Calculated properties

Calculations on Pd8Ga (I4/mmm) with r2SCAN yield a σ_abs/V for a small spherical nanoparticle in water at λ = 400–700 nm of 18 μm²/μm³ and a σ_abs/V for a small spherical nanoparticle in water at λ = 700–1350 nm of 3.4 μm²/μm³.
Calculations on C8H2O3Br2 (P-1) with r²SCAN+rVV10 yield an average volume per atom of 13.5 Å3/atom. In experiments on it, the volume is 14.32 Å³/atom (297 K, diffraction).